Computed values

LDA predicts that molybdenum carbide (MoC) (P6$_{3}$/mmc) has a D(E) averaged from about 0.2 eV below to about 0.2 eV above E$_{F}$ of 0.373 states/eV per atom and a Fermi velocity averaged over the Fermi surface of 4.290 10⁵ m/s.
PBEsol gives AlPO$_{4}$ (I$\bar{4}$) an arithmetic mean of the Voigt and Reuss shear moduli of 21.52 GPa, a Hill Young's modulus E$_{H}$ of 47.30 GPa, a single-crystal elastic constant C11 of 64.55 GPa, a single-crystal elastic constant C12 of -26.55 GPa and a single-crystal elastic constant C13 of 13.11 GPa. When AlPO4 (berlinite, P3121) is measured, the shear modulus is 33 GPa (298 K, isotropic average, constant electric field).
PBEsol+D3(BJ) gives zinc-blende CdS (F$\bar{4}$3m) (uniaxial [001] strain of +1.5%) an atomic volume of 24 A^3/atom. When unstrained CdS (F-43m) is measured, the volume is 24.81 Å³/atom (diffraction).
PET-OMat-S+D3(BJ) (machine-learned potential) gives AuGaGeSe$_{4}$ (I$\bar{4}$) ([001]–[100] shear strain: +2.25%) an energy difference ΔE with respect to the unstrained lattice of 1.040 meV per atom and a shearing stress of 0.615 GPa.